Task: estimate the PBEsol result for tetragonal CaPt$_{4}$Ge$_{2}$ (space group #136).
Answer: volume per atom 17.0 Å^3/atom

Task: estimate the PBEsol result for Ba4Au3 (space group R-3m).
Answer: volume per atom 34.3 Å^3/atom

Task: estimate the PBEsol result for orthorhombic BaCaCoNaN (space group #74).
Answer: volume per atom 21.5 Å^3/atom

Q: What does r²SCAN50 give for tetragonal CsRbH$_{2}$Br$_{4}$ (space group #97)?
A: The volume per atom is 32.5 Å^3/atom.

Q: What does vdW-DF2 give for rhombohedral La$_{2}$Y$_{3}$ (space group #166)?
A: The volume per atom is 36.1 Å^3/atom.

Experiment gives AuCu (P4/mmm) a volume of 14.39 Å³/atom (diffraction).
Task: estimate the PBEsol result for L11 AuCu.
Answer: volume per atom 14.5 Å^3/atom

Measurements on Y2Si2O7 (C2/m) find a volume of 12.92 Å³/atom (280 K, diffraction).
Task: estimate the SevenNet-0+D3(BJ) (machine-learned potential) result for tetragonal Y$_{2}$Si$_{2}$O$_{7}$ (space group #96).
Answer: volume per atom 12.3 Å^3/atom

Q: What does PBEsol give for cubic BaPo (space group #225)?
A: The volume per atom is 44.3 Å^3/atom.

Q: What does r2SCAN give for triclinic Y$_{2}$Pt$_{2}$Ga$_{3}$ (space group #2)?
A: The volume per atom is 18.9 Å^3/atom.

Task: estimate the vdW-DF2 result for SrWF6 (space group C2).
Answer: volume per atom 17.6 Å^3/atom

When Ru2Si3 (P-4c2) is measured, the volume is 13.47 Å³/atom (diffraction).
Q: What does r2SCAN give for tetragonal Ru$_{2}$Si$_{3}$?
A: The volume per atom is 13.8 Å^3/atom.

Task: estimate the SevenNet-0 (machine-learned potential) result for Y8Bi2TeS5 (space group Immm).
Answer: volume per atom 24.9 Å^3/atom

Q: What does EAM (force field) give for rhombohedral PtAg$_{3}$ (space group #166)?
A: The volume per atom is 16.1 Å^3/atom.

Q: What does PET-OMAD-S (machine-learned potential) give for trigonal InAl$_{2}$ (space group #164)?
A: The volume per atom is 19.5 Å^3/atom.

Q: What does PET-OMat-S (machine-learned potential) give for TiCo2P2 (space group P-3m1)?
A: The volume per atom is 13.1 Å^3/atom.

Q: What does MACE-MPA-0 (machine-learned potential) give for tetragonal La$_{5}$CS$_{4}$ (space group #87)?
A: The volume per atom is 24.7 Å^3/atom.

Task: estimate the HSE06 result for cubic Ti$_{3}$Fe (space group #223).
Answer: volume per atom 14.5 Å^3/atom

Task: estimate the r2SCAN result for Au4Cu2Zn3 (space group C2/m).
Answer: volume per atom 15.0 Å^3/atom

Task: estimate the HSE06 result for KBa2BiO (space group C2/m).
Answer: volume per atom 31.4 Å^3/atom

Task: estimate the HSE06 result for Zr7NbNi (space group Fmm2).
Answer: volume per atom 20.9 Å^3/atom

Q: What does PBEsol give for orthorhombic MgZnCdSe$_{2}$Te (space group #36)?
A: The volume per atom is 27.4 Å^3/atom.

Q: What does r²SCAN+D3(BJ)-ATM give for trigonal Sn$_{2}$Ag$_{3}$AuIn$_{2}$Bi$_{2}$ (space group #156)?
A: The volume per atom is 28.2 Å^3/atom.

Q: What does PET-OMat-S (machine-learned potential) give for FeSeS (space group P213)?
A: The volume per atom is 14.5 Å^3/atom.

Experimentally, Bi2Se3 (R-3m) has a volume of 28.38 Å³/atom (diffraction).
Task: estimate the r²SCAN+D3(BJ) result for Bi2Se3 (space group C2/m).
Answer: volume per atom 29.0 Å^3/atom